vdW-DF2 run on tetragonal BeZnSnPbBi4 [I-4] finished: mean atomic volume = 37.8 Å³ per atom
MACE-MPA-0 (machine-learned potential) run on orthorhombic Sb3Al2P3As2 [Imm2] finished: mean atomic volume = 26.8 Å³ per atom
MACE-MPA-0+D3(BJ) (machine-learned potential) run on Lu3ScS3O4 [Amm2] finished: mean atomic volume = 15.2 Å³ per atom
GGA-PBEsol run on Mg2YAg [F-43m] finished: mean atomic volume = 21.6 Å³ per atom
SevenNet-0+D3(BJ) (machine-learned potential) run on rhombohedral BaS2O6 [R3] finished: mean atomic volume = 19.0 Å³ per atom
r2SCAN+rVV10 run on double perovskite Ba2ScTaO6 [Fm-3m] finished: mean atomic volume = 13.8 Å³ per atom
GGA-PBEsol run on tetragonal MoNiGa [I4mm] finished: mean atomic volume = 13.0 Å³ per atom
HSE06 hybrid DFT run on ZrSH2 [R3m] finished: mean atomic volume = 11.2 Å³ per atom
mBEEF run on tetragonal ScZrAl [P4/nmm] finished: mean atomic volume = 20.9 Å³ per atom
HISS run on orthorhombic Be2Hg2STe3 [Pmm2] finished: mean atomic volume = 25.7 Å³ per atom
SG4 run on tetragonal Zr2N [P4_2/mnm] finished: mean atomic volume = 15.7 Å³ per atom
SevenNet-l3i5 (machine-learned potential) run on tetragonal Mg8Cu2AlZn [P422], [001] axis strained uniaxially by -0.5% finished: mean atomic volume = 19.4 Å³ per atom
PBEsol0 run on tetragonal Zn2SnGeAs4 [I-4] finished: mean atomic volume = 23.3 Å³ per atom
DFT-LDA run on orthorhombic In2B3As2Sb3 [Imm2] finished: mean atomic volume = 21.5 Å³ per atom
r2SCAN+SOC run on triclinic AlInGa4P4Sb2 [P1] finished: mean atomic volume = 23.8 Å³ per atom
vdW-DF3-opt1 run on hexagonal Xe [P6_3/mmc], at a pressure of 4.5 GPa finished: mean atomic volume = 39.6 Å³ per atom
r2SCAN meta-GGA run on cubic NiCuGaAl [F-43m] finished: mean atomic volume = 12.3 Å³ per atom
PET-OMAD-S (machine-learned potential) run on cubic ScAgZnAl [F-43m] finished: mean atomic volume = 16.5 Å³ per atom
GGA-PBEsol run on LiPd2Au9 [P-3m1] finished: mean atomic volume = 16.2 Å³ per atom
SevenNet-0 (machine-learned potential) run on Hf8Ga2SiGe [P422] finished: mean atomic volume = 19.5 Å³ per atom
MACE-MPA-0 (machine-learned potential) run on trigonal HfV2Rh9 [P-3m1], +1.6% isotropic strain within the (0001) plane finished: mean atomic volume = 14.7 Å³ per atom
r2SCAN meta-GGA run on cubic Mg2Pt6B [Fm-3m] finished: mean atomic volume = 14.7 Å³ per atom
MS1 run on trigonal BaVPO6 [P312] finished: mean atomic volume = 13.0 Å³ per atom; vs experiment: BaVPO6 (P21/c): volume = 13.70 Å³/atom (diffraction)
HISS run on monoclinic Cu4Fe2SiGeS8 [Pm] finished: mean atomic volume = 18.7 Å³ per atom
HSE06 hybrid DFT run on monoclinic Ni2AgAu [P2/m] (remark: doubtful: the cell isn't fully relaxed) finished: mean atomic volume = 14.9 Å³ per atom
PET-OMAD-S (machine-learned potential) run on hexagonal ordered Mg0.5Zn1.5Ag [P6/mmm] finished: mean atomic volume = 16.7 Å³ per atom
MACE-MPA-0 (machine-learned potential) run on SrAlGaB2O7 [R3], -1.5% biaxial strain in the (0001) plane finished: mean atomic volume = 14.5 Å³ per atom
PET-OMat-S (machine-learned potential) run on zincblende ZnSe [F-43m], [001] axis strained uniaxially by +3% finished: mean atomic volume = 23.8 Å³ per atom; vs experiment: unstrained ZnSe (F-43m): volume = 22.76 Å³/atom (diffraction)
HSE06 hybrid DFT run on Ti3W2V [P4/mmm] (remark: not the ground state; doubtful: it relaxed to a cell whose proportions differ from the given one's by over 8%) finished: mean atomic volume = 15.7 Å³ per atom
Tersoff (force field) run on 8H-SiC [P63mc], at 5 GPa finished: mean atomic volume = 9.6 Å³ per atom; vs experiment: SiC (8-layer polytype, P63mc) at ambient pressure: volume = 10.34 Å³/atom (diffraction)
r2SCAN+rVV10 run on h-BN [P6_3/mmc], [11-20] axis strained uniaxially by -0.5% finished: mean atomic volume = 8.7 Å³ per atom; vs experiment: unstrained BN (P63/mmc): volume = 9.04 Å³/atom (diffraction)
LC-ωPBE+SOC run on HfTiN2S [I4mm], -0.5% biaxial strain in the (001) plane finished: mean atomic volume = 17.8 Å³ per atom